First-principles data

Q: What does hybrid DFT (HSE06) give for trigonal Cd₄Hg₂SeTe₅ (space group P3m1, #156)?
A: The theoretical maximum bandgap in the neighbourhood of the Fermi energy is 0.705 eV and the theoretical gap between the highest occupied and lowest unoccupied levels is 0.705 eV.

Task: estimate the hybrid DFT (HSE06) result for monoclinic Cd₃Hg₂Se₅ (space group Cm, #8).
Answer: theoretical maximum bandgap in the neighbourhood of the Fermi energy 0.755 eV and theoretical gap between the highest occupied and lowest unoccupied levels 0.755 eV

Task: estimate the hybrid DFT (HSE06) result for chlorine-site sulfur (S_{Cl}) in tetragonal Cs₂AgAuCl₂Br₄ (space group I4/mmm, #139) (1/8 substitution) (remark: doubtful: the run may have ended in a false, metastable or unconverged electronic or spin state).
Answer: theoretical maximum bandgap in the neighbourhood of the Fermi energy 0.417 eV, theoretical gap between the highest occupied and lowest unoccupied levels 0.000 eV and highest spin magnetic moment among all atomic sites 0.772 Bohr magnetons

Q: What does DFT (PBEsol) give for a neutral Cl vacancy (4-fold site) in KNa2SbCl6 (space group R3) (30-atom cell)?
A: The theoretical maximum bandgap in the neighbourhood of the Fermi energy is 1.177 eV and the theoretical gap between the highest occupied and lowest unoccupied levels is 0.715 eV.

Q: What does HISS give for monoclinic Cd₄Zn₄Se₇Te (space group Pm, #6)?
A: The theoretical maximum bandgap in the neighbourhood of the Fermi energy is 1.902 eV and the theoretical gap between the highest occupied and lowest unoccupied levels is 1.902 eV.

When undoped LaNbO4 (monoclinic fergusonite, C2/c) is measured, the band gap is 4.35 eV (powder, UV-vis diffuse reflectance).
Q: What does DFT (LDA) give for lanthanum-site vanadium in monoclinic lanthanum orthoniobate (1/4 substitution)?
A: The theoretical maximum bandgap in the neighbourhood of the Fermi energy is 1.897 eV and the theoretical gap between the highest occupied and lowest unoccupied levels is 0.029 eV.

Task: estimate the SOGGA result for vanadium-site chromium (Cr_{V}) (site 3 of 3) in triclinic V₃SnO₈ (space group P1, #1) (1/9 substitution) (remark: doubtful).
Answer: theoretical maximum bandgap in the neighbourhood of the Fermi energy 0.581 eV

Q: What does PBEsol+D3(BJ) give for phosphorus-site antimony (Sb_{P}) in orthorhombic PNF₂ (space group Cmc2₁, #36) (1/8 substitution)?
A: The theoretical maximum bandgap in the neighbourhood of the Fermi energy is 3.131 eV and the theoretical gap between the highest occupied and lowest unoccupied levels is 3.131 eV.

In experiments on undoped ZrSe2 (P-3m1), the optical gap is 1.2 eV (nominal composition, actually Se-deficient, optical measurements).
Task: estimate the HSE06+D3(BJ) result for P substituting for Se in ZrSe2 (space group C2/m) (1 in 24).
Answer: theoretical maximum bandgap in the neighbourhood of the Fermi energy 0.436 eV and theoretical gap between the highest occupied and lowest unoccupied levels 0.000 eV

Q: What does hybrid DFT (HSE06) give for rhombohedral Mg₃WO₆ (space group R3̄, #148)?
A: The theoretical maximum bandgap in the neighbourhood of the Fermi energy is 4.918 eV and the theoretical gap between the highest occupied and lowest unoccupied levels is 4.918 eV.

Q: What does hybrid DFT (HSE06) give for silicon-site copper (Cu_{Si}) (6-fold site) in benitoite-type BaSi₄O₉ (1/8 substitution)?
A: The theoretical maximum bandgap in the neighbourhood of the Fermi energy is 3.471 eV, the theoretical gap between the highest occupied and lowest unoccupied levels is 0.289 eV, the net magnetic moment of the simulation cell (spin only) is 1 Bohr magnetons and the highest spin magnetic moment among all atomic sites is 1.055 Bohr magnetons.

Task: estimate the hybrid DFT (HSE06) result for Au substituting for Hg in HgZn3O4 (space group Pmn21) (1 in 4).
Answer: theoretical maximum bandgap in the neighbourhood of the Fermi energy 0.952 eV, theoretical gap between the highest occupied and lowest unoccupied levels 0.952 eV, net magnetic moment of the simulation cell (spin only) 1 Bohr magnetons and highest spin magnetic moment among all atomic sites 0.351 Bohr magnetons

In experiments on BaO (Fm-3m), the band gap is 3.95 eV.
Task: estimate the MVS result for rock-salt baria (space group Fm3̄m, #225).
Answer: theoretical maximum bandgap in the neighbourhood of the Fermi energy 2.503 eV and theoretical gap between the highest occupied and lowest unoccupied levels 2.503 eV

Q: What does optPBE-vdW give for germanium-site indium (In_{Ge}) in orthorhombic Hf₂TiGeO₈ (space group Cmmm, #65) (1/4 substitution)?
A: The theoretical maximum bandgap in the neighbourhood of the Fermi energy is 1.714 eV and the theoretical gap between the highest occupied and lowest unoccupied levels is 0.000 eV.

Q: What does hybrid DFT (HSE06) give for Sb substituting for Se in Cs2MnSe2 (space group Ibam) (1 in 12) (remark: not the ground state)?
A: The theoretical maximum bandgap in the neighbourhood of the Fermi energy is 1.277 eV, the theoretical gap between the highest occupied and lowest unoccupied levels is 0.840 eV, the net magnetic moment of the simulation cell (spin only) is 29 Bohr magnetons and the highest spin magnetic moment among all atomic sites is 4.474 Bohr magnetons.

Q: What does hybrid DFT (HSE06) give for bromine-site tellurium (Te_{Br}) (site 1 of 2) in rhombohedral Na₂CaGeBr₆ (space group R3, #146) (1/18 substitution)?
A: The theoretical maximum bandgap in the neighbourhood of the Fermi energy is 2.443 eV, the theoretical gap between the highest occupied and lowest unoccupied levels is 1.298 eV, the net magnetic moment of the simulation cell (spin only) is 1 Bohr magnetons and the highest spin magnetic moment among all atomic sites is 0.551 Bohr magnetons.

Task: estimate the B3PW91 result for rhombohedral In₈P₃As₅ (space group R3m, #160).
Answer: theoretical maximum bandgap in the neighbourhood of the Fermi energy 0.927 eV and theoretical gap between the highest occupied and lowest unoccupied levels 0.927 eV

In the lab, HfS3 (P21/m) shows an optical gap of 1.95 eV (ZrSe3 type, diffuse reflectance spectroscopy).
Q: What does SOGGA give for monoclinic HfS₃ (hafnium trisulphide) (space group P2₁/m, #11)?
A: The theoretical maximum bandgap in the neighbourhood of the Fermi energy is 0.954 eV and the theoretical gap between the highest occupied and lowest unoccupied levels is 0.954 eV.

Task: estimate the HSEsol result for a neutral missing oxygen atom (Va_{O}) (site 3 of 4) in monoclinic Mg₂V₂O₇ (magnesium pyrovanadate) (space group C2/c, #15) (cell size N_atoms = 44).
Answer: theoretical maximum bandgap in the neighbourhood of the Fermi energy 2.173 eV, theoretical gap between the highest occupied and lowest unoccupied levels 1.575 eV and net magnetic moment of the simulation cell (spin only) 2 Bohr magnetons

Task: estimate the hybrid DFT (HSE06) result for oxygen-site nitrogen (N_{O}) (next to 1 As and 3 H) in monoclinic NaH₄AsO₅ (space group P2₁/m, #11) (N doping level: 10%) (remark: doubtful).
Answer: theoretical maximum bandgap in the neighbourhood of the Fermi energy 2.452 eV

Measurements on undoped Sc2S3 (Fddd) find a band gap of 2.8 eV.
Q: What does hybrid DFT (HSE06) give for scandium-site lanthanum (La_{Sc}) (site 2 of 2) in orthorhombic Sc₂S₃ (discandium trisulfide) (space group Fddd, #70) (La doping level: 12.5%)?
A: The theoretical maximum bandgap in the neighbourhood of the Fermi energy is 2.146 eV and the theoretical gap between the highest occupied and lowest unoccupied levels is 2.146 eV.

When InTe (tetragonal TlSe-type, I4/mcm) is measured, the band gap is 0.4 eV (77 K, scanning tunnelling spectroscopy).
Task: estimate the r²SCAN+D3(BJ) result for monoclinic InTe (indium(II) telluride) (space group C2/m, #12).
Answer: theoretical maximum bandgap in the neighbourhood of the Fermi energy 1.121 eV and theoretical gap between the highest occupied and lowest unoccupied levels 1.121 eV

Q: What does DFT (LDA) give for S substituting for Se (next to 1 In) in YInSe3 (space group R3m) (1 in 21)?
A: The theoretical maximum bandgap in the neighbourhood of the Fermi energy is 0.529 eV and the theoretical gap between the highest occupied and lowest unoccupied levels is 0.529 eV.

Task: estimate the r²SCAN+rVV10 result for aluminum-site mercury (Hg_{Al}) in tetragonal AgZn₂AlS₄ (space group I4̄2m, #121) (1/4 substitution).
Answer: theoretical maximum bandgap in the neighbourhood of the Fermi energy 1.974 eV and theoretical gap between the highest occupied and lowest unoccupied levels 0.000 eV

Task: estimate the DFT (LDA) result for ullmannite-type IrSbSe.
Answer: theoretical maximum bandgap in the neighbourhood of the Fermi energy 1.109 eV and theoretical gap between the highest occupied and lowest unoccupied levels 1.109 eV

Task: estimate the hybrid DFT (HSE06) result for K substituting for Ba in Ba2NbIrO6 (space group Fm-3m) (1 in 8).
Answer: theoretical maximum bandgap in the neighbourhood of the Fermi energy 2.575 eV, theoretical gap between the highest occupied and lowest unoccupied levels 0.000 eV and highest spin magnetic moment among all atomic sites 0.159 Bohr magnetons

In experiments on undoped Ag2S (low-temperature monoclinic, P21/c), the band gap is 1.0 eV (298 K).
Task: estimate the TASK result for silver-site lead (Pb_{Ag}) (6-fold site) in orthorhombic Ag₂S (disilver sulfide) (space group Cmcm, #63) (1/16 substitution).
Answer: theoretical maximum bandgap in the neighbourhood of the Fermi energy 0.871 eV and theoretical gap between the highest occupied and lowest unoccupied levels 0.000 eV

Measurements on undoped Gd2Ti2O7 (cubic pyrochlore, Fd-3m) find a band gap of 3.5 eV.
Task: estimate the DFT (PBEsol) result for N substituting for O (next to 4 Gd) in Gd2Ti2O7 (space group Fd-3m) (1 in 28).
Answer: theoretical maximum bandgap in the neighbourhood of the Fermi energy 2.414 eV and theoretical gap between the highest occupied and lowest unoccupied levels 0.000 eV

Task: estimate the hybrid DFT (HSE06) result for a neutral As vacancy (next to 3 Ga and 1 In) in InGa3As3Sb (space group Pm) (32-atom cell).
Answer: theoretical maximum bandgap in the neighbourhood of the Fermi energy 0.207 eV and theoretical gap between the highest occupied and lowest unoccupied levels 0.000 eV

As measured, undoped Cu2ZnSnSe4 (I-4) has a band gap of 1.0 eV (direct).
Task: estimate the hybrid DFT (HSE06) result for copper-site bismuth (Bi_{Cu}) in stannite copper zinc tin selenide (1/10 substitution).
Answer: theoretical maximum bandgap in the neighbourhood of the Fermi energy 0.530 eV and theoretical gap between the highest occupied and lowest unoccupied levels 0.000 eV

Task: estimate the DD-r²SCANH result for a neutral O interstitial in BaUSi2O8 (space group Cmcm) (24-atom cell) (remark: doubtful).
Answer: theoretical maximum bandgap in the neighbourhood of the Fermi energy 2.987 eV and net magnetic moment of the simulation cell (spin only) 2 Bohr magnetons

Task: estimate the TM result for copper-site zinc (Zn_{Cu}) in monoclinic NaCuHf₂Se₅ (space group P2₁/m, #11) (1/4 substitution).
Answer: theoretical maximum bandgap in the neighbourhood of the Fermi energy 0.673 eV and theoretical gap between the highest occupied and lowest unoccupied levels 0.000 eV